First-principles data

MnCr₂O₄ [Fd3̄m, No. 227]; r2SCAN+U; maximum on-site magnetic moment 4.02 μ_B; net magnetization 0.15 T; energy by which FM order is favored over the best competing order -25 meV per magnetic atom [observed: net moment 0.157 μB/atom (roughly, in a non-collinear spiral order, at 5 K, from magnetisation curves, on a powder)]
LaIrO₄ [P2₁/c, No. 14]; r2SCAN meta-GGA (remark: the magnetic order is undecided); maximum on-site magnetic moment 0.80 μ_B; net magnetization 0.00 T; magnitude of the spin polarization at the Fermi level 0.00 %
Ti₂VN₃ [Pnma, No. 62]; r2SCAN meta-GGA; maximum on-site magnetic moment 1.48 μ_B; net magnetization 0.00 T; magnitude of the spin polarization at the Fermi level 0.00 %; energy by which FM order is favored over the best competing order -128 meV per magnetic atom
Pb₂Ni₂O₇ [Fd3̄m, No. 227]; r2SCAN meta-GGA; maximum on-site magnetic moment 0.91 μ_B; net magnetization 0.19 T; magnitude of the spin polarization at the Fermi level 85 %; energy by which FM order is favored over the best competing order 23 meV per magnetic atom
Ca₂AlZr₃N₄ [P6₃/mmc, No. 194]; r2SCAN meta-GGA (remark: the magnetic order is undecided); maximum on-site magnetic moment 0.12 μ_B; net magnetization 0.03 T; magnitude of the spin polarization at the Fermi level 0.00 %
GdAg₁₂Cd₁₁Ga₁₂AsTe₃₅ [Cm, No. 8]; r2SCAN+rVV10 (remark: the magnetic order is undecided); maximum on-site magnetic moment 7.02 μ_B; net magnetization 0.04 T; energy by which FM order is favored over the best competing order 0.0 meV per magnetic atom
Sr₄VO₆ [R3̄c, No. 167]; r2SCAN meta-GGA; maximum on-site magnetic moment 0.78 μ_B; net magnetization 0.00 T; energy by which FM order is favored over the best competing order -4.8 meV per magnetic atom
Ti15Ga5Sn4 [Cmcm]; r2SCAN meta-GGA (remark: the magnetic order is undecided); maximum on-site magnetic moment 0.58 μ_B; net magnetization 0.00 T; magnitude of the spin polarization at the Fermi level 0.00 %; energy by which FM order is favored over the best competing order -4 meV per magnetic atom
AlReO₄ [C2/m, No. 12]; r2SCANh; maximum on-site magnetic moment 0.37 μ_B; net magnetization 0.00 T
Li3Mn3O8 [Pmna]; r2SCAN meta-GGA; maximum on-site magnetic moment 2.36 μ_B; net magnetization 0.71 T; magnitude of the spin polarization at the Fermi level 100 %; energy by which FM order is favored over the best competing order 21 meV per magnetic atom
Ti₂O₂N [P3̄m1, No. 164]; r2SCAN meta-GGA (remark: the magnetic order is undecided); maximum on-site magnetic moment 0.21 μ_B; net magnetization 0.14 T; magnitude of the spin polarization at the Fermi level 4 %; energy by which FM order is favored over the best competing order -0.2 meV per magnetic atom
MnAlSi [P4/nmm, No. 129]; r2SCAN meta-GGA; maximum on-site magnetic moment 2.20 μ_B; net magnetization 0.59 T; magnitude of the spin polarization at the Fermi level 25 %; energy by which FM order is favored over the best competing order 20 meV per magnetic atom
CaCr₂O₄ [Cmcm, No. 63]; HSE06 hybrid DFT; maximum on-site magnetic moment 2.39 μ_B; net magnetization 0.00 T; energy by which FM order is favored over the best competing order -33 meV per magnetic atom [observed: CaCr2O4 (Pnma): ordered moment 2.88 μB (for Cr, 1.5 K, neutron powder diffraction)]
MgMnSc₄Te₈ [F4̄3m, No. 216]; r2SCAN meta-GGA (remark: the magnetic order is undecided); maximum on-site magnetic moment 4.40 μ_B; net magnetization 0.13 T; energy by which FM order is favored over the best competing order -3 meV per magnetic atom
GdGe₃₉PSe₃₂S₇ [P1, No. 1]; r2SCAN meta-GGA (remark: the magnetic order is undecided); maximum on-site magnetic moment 6.99 μ_B; net magnetization 0.04 T; energy by which FM order is favored over the best competing order 0.0 meV per magnetic atom
Fe₅Te₄ [P4mm, No. 99]; r2SCAN meta-GGA; maximum on-site magnetic moment 2.99 μ_B; net magnetization 0.00 T; magnitude of the spin polarization at the Fermi level 0.00 %; energy by which FM order is favored over the best competing order -76 meV per magnetic atom
Sc₆Co₂Ga [Immm, No. 71]; r2SCAN meta-GGA (remark: the magnetic order is undecided); maximum on-site magnetic moment 0.69 μ_B; net magnetization 0.00 T; magnitude of the spin polarization at the Fermi level 1 %; energy by which FM order is favored over the best competing order 2 meV per magnetic atom
MgAlVO₄ [P4₁22, No. 91]; r2SCAN meta-GGA (remark: the magnetic order is undecided); maximum on-site magnetic moment 1.52 μ_B; net magnetization 0.00 T; energy by which FM order is favored over the best competing order -1 meV per magnetic atom
Mg6Cr2RhV9O24 [C2/m]; r2SCAN meta-GGA; maximum on-site magnetic moment 2.36 μ_B; net magnetization 0.31 T; energy by which FM order is favored over the best competing order -24 meV per magnetic atom
Co₁₈Ni₁₄IrCu₁₁ [R3̄m, No. 166]; r2SCAN meta-GGA (remark: the magnetic order is undecided); maximum on-site magnetic moment 2.00 μ_B; net magnetization 1.03 T; magnitude of the spin polarization at the Fermi level 51 %; energy by which FM order is favored over the best competing order 0.0 meV per magnetic atom
Sr₃Rh₂ [R3̄, No. 148]; r2SCAN meta-GGA; maximum on-site magnetic moment 0.14 μ_B; net magnetization 0.03 T; magnitude of the spin polarization at the Fermi level 24 %; energy by which FM order is favored over the best competing order 7 meV per magnetic atom
Ca₇Mn₁₆BeAs₁₆ [Cm, No. 8]; r2SCAN meta-GGA; maximum on-site magnetic moment 4.12 μ_B; net magnetization 0.00 T; energy by which FM order is favored over the best competing order -309 meV per magnetic atom
Cu₃HfTa₃O₁₂ [R3c, No. 161]; r2SCAN meta-GGA; maximum on-site magnetic moment 0.49 μ_B; net magnetization 0.11 T; magnitude of the spin polarization at the Fermi level 100 %; energy by which FM order is favored over the best competing order 13 meV per magnetic atom
Ba₅W₄O₁₅ [P6₃/mmc, No. 194]; r2SCAN+rVV10; maximum on-site magnetic moment 0.36 μ_B; net magnetization 0.00 T; magnitude of the spin polarization at the Fermi level 0.00 %; energy by which FM order is favored over the best competing order -5 meV per magnetic atom